{"formula": "ordered Cd₀.₇₅Hg₀.₂₅S", "sg": "Pm, monoclinic", "xc": "PBE+D4", "volume [Å3/atom]": 25.8}
{"formula": "In₃Al₂BN₆", "sg": "P31m, trigonal", "case": "-0.5% uniaxial strain along [0001]", "xc": "PBE", "remark": "doubtful", "static relative permittivity": 13.7}
{"formula": "VWCN", "sg": "Pmm2, orthorhombic", "xc": "PBE", "density of electronic states g(E) within roughly 0.2 eV on either side of the Fermi level [states/eV per atom]": 0.132}
{"formula": "rhombohedral GeSe", "case": "at 2 GPa", "xc": "PET-OMat-S (machine-learned potential)", "volume [Å3/atom]": 22.7, "measured": "GeSe (Pnma) at ambient pressure: volume 22.57 Å³/atom (diffraction)"}
{"formula": "KSrCO₃F", "sg": "P6̄m2, hexagonal", "xc": "PBEsol", "electron band mass [m_0]": 0.61}
{"formula": "GeSb₂Se₂Te₂", "case": "nanosheet, -1.5% uniaxial strain along a shortest lattice vector", "xc": "r²SCAN+SOC", "remark": "doubtful", "E_vac − E_CBM [eV]": 5.73}
{"formula": "ordered In₀.₆Ga₀.₄N", "sg": "Cm, monoclinic", "case": "-0.75% uniaxial strain along [010]", "xc": "PBEsol", "lattice parameter along the a axis [angstrom]": 11.27, "b lattice parameter [angstrom]": 3.348, "unit-cell edge length c [angstrom]": 8.311, "density [g/cc]": 6.726, "nearest-neighbor distance averaged over all atoms [angstrom]": 2.006, "distance from indium to the closest atom in its first coordination shell [angstrom]": 2.131}
{"formula": "Cs₆ZnSnS₆", "sg": "Cm, monoclinic", "xc": "PBEsol", "E_form [eV atom⁻¹]": -1.07}
{"formula": "ZnCr₂O₄", "sg": "I4₁/amd, tetragonal", "xc": "PBEsol0", "net magnetic moment μ [μ_B/atom]": 0.00}
{"formula": "ordered Cd₀.₅Zn₀.₅Se", "sg": "P3m1, trigonal", "xc": "PBEsol", "remark": "doubtful", "static relative permittivity": 10.8}
{"formula": "MgGaAlO₄", "sg": "Imma, orthorhombic", "xc": "PBE", "hole eff. mass (directional harmonic avg.) [m_0]": 1.691}
{"formula": "h-MgO", "xc": "PBEsol", "ΔE relative to the B1 phase [meV per atom]": 64.74}
{"formula": "CoCu", "sg": "P6̄m2, hexagonal", "case": "+1% uniaxial strain along [11-20]", "xc": "LDA", "density of electronic states g(E) within roughly 0.2 eV on either side of the Fermi level [states/eV per atom]": 1.037, "average Fermi velocity [10⁵ m/s]": 3.137, "spin polarisation in the vicinity of the Fermi level [%]": -68.00, "highest spin moment of any atom [μB]": 1.550, "strain energy Es [meV per atom]": 0.803, "σ_uniaxial (tensile > 0) [GPa]": 2.083}
{"formula": "KAgMnS2", "sg": "I-4m2", "xc": "PBEsol", "remark": "not the ground state", "volume [Å3/atom]": 21.8}
{"formula": "ZrSnSi₂O₈", "sg": "Immm, orthorhombic", "xc": "PBEsol", "density [g/cc]": 5.382, "nearest-neighbor distance averaged over all atoms [angstrom]": 1.845, "lattice parameter along the a axis [angstrom]": 5.887, "b lattice parameter [angstrom]": 6.360, "unit-cell edge length c [angstrom]": 6.495, "average Zr-site bond length (6 nearest neighbors) [angstrom]": 2.060}
{"formula": "Sr₂NbTiO₆", "sg": "P4/mmm, tetragonal", "xc": "rev-vdW-DF2", "density of electronic states g(E) within roughly 0.2 eV on either side of the Fermi level [states/eV per atom]": 0.197}
{"formula": "Ti₃Co₂NiSi₃", "sg": "Amm2, orthorhombic", "case": "+3% uniaxial strain along [100], other dimensions held", "xc": "PBEsol", "remark": "doubtful", "strain energy Es [meV per atom]": 9.876}
{"formula": "BAl₃N₄", "sg": "Cm, monoclinic", "xc": "SCAN", "hole eff. mass (directional harmonic avg.) [m_0]": 0.812}
{"formula": "TiNbMo2", "sg": "C2/m", "xc": "PET-OMat-S (machine-learned potential)", "bulk modulus B0 [GPa]": 188}
{"formula": "Y6ScGaN8", "sg": "P2/m", "case": "+2.4% biaxial strain in the (001) plane", "xc": "PBEsol", "maximum distance from N to its first-shell neighbors [angstrom]": 2.480, "perpendicular strain ε⊥ along the (001) normal [%]": -1.278}
{"formula": "GdCo₄B₄", "sg": "P4₂/nmc, tetragonal", "case": "+2.4% uniaxial strain along [110]", "xc": "PBE", "density of electronic states g(E) within roughly 0.4 eV on either side of the Fermi level [states/eV per atom]": 0.633, "spin polarisation in the vicinity of the Fermi level [%]": -0.55, "highest spin moment of any atom [μB]": 6.765, "strain energy Es [meV per atom]": 6.001, "σ_uniaxial (tensile > 0) [GPa]": 7.972}
{"formula": "La₂AgInSb₄", "sg": "P4̄m2, tetragonal", "xc": "TPSS", "remark": "doubtful: it includes the strain energy of another functional's geometry", "E_form [eV atom⁻¹]": -0.68}
{"formula": "ordered CdSn₂S₁.₅Se₁.₅", "sg": "P2/m, monoclinic", "case": "+2% biaxial strain in the (100) plane", "xc": "PBEsol", "calculated E_gap [eV]": 0.00}
{"formula": "ordered Mg₀.₇₅Hg₀.₂₅S", "sg": "P3m1, trigonal", "xc": "HSE06@PBE", "calculated E_gap [eV]": 2.27}
{"formula": "ordered Sc₀.₅In₀.₂₅Al₀.₂₅N", "sg": "P2/m, monoclinic", "case": "+0.75% uniaxial strain along [001]", "xc": "PBE", "strain energy Es [meV per atom]": 0.620, "σ_uniaxial (tensile > 0) [GPa]": 2.491}
{"formula": "WSiC₂", "sg": "P3m1, trigonal", "case": "+1% biaxial strain in the (0001) plane", "xc": "r2SCAN", "remark": "doubtful: the average over energy may be far from the value at the Fermi level itself, and can even change the other way", "density of electronic states g(E) within roughly 0.2 eV on either side of the Fermi level [states/eV per atom]": 0.359}
{"formula": "K₂PtC₂", "sg": "P3̄m1, trigonal", "case": "-1% biaxial strain in the (0001) plane", "xc": "GLLB-SC", "remark": "doubtful: the differences between the cells may be largely numerical noise or rounding", "hole eff. mass (directional harmonic avg.) [m_0]": 0.580}
{"formula": "antiperovskite Mn3GaC", "sg": "Pm-3m", "xc": "r²SCAN+rVV10", "remark": "doubtful", "volume [Å3/atom]": 12.4, "measured": "volume 11.83 Å³/atom (diffraction)"}
{"formula": "HgZn₅Se₆", "sg": "Pm, monoclinic", "xc": "r2SCAN", "electron band mass [m_0]": 0.10}
{"formula": "Pb₃Sn₂Se₂Te₃", "sg": "I4mm, tetragonal", "xc": "PBE", "remark": "doubtful: the gap is so narrow that the bands may be inverted", "electron band mass [m_0]": 0.33}
{"formula": "ordered Hf₀.₂₅Ti₀.₇₅O₂", "sg": "Cm, monoclinic", "case": "+1.2% biaxial strain in the (001) plane", "xc": "MACE-MPA-0 (machine-learned potential)", "remark": "doubtful", "strain energy Es [meV per atom]": 2.646, "mean in-plane stress σ∥ (positive = tensile) [GPa]": 2.670}
{"formula": "ordered PbS₀.₅Se₀.₂₅Te₀.₂₅", "sg": "R3m, rhombohedral", "case": "-2% biaxial strain in the (0001) plane", "xc": "PBE", "perpendicular strain ε⊥ along the (0001) normal [%]": 2.029}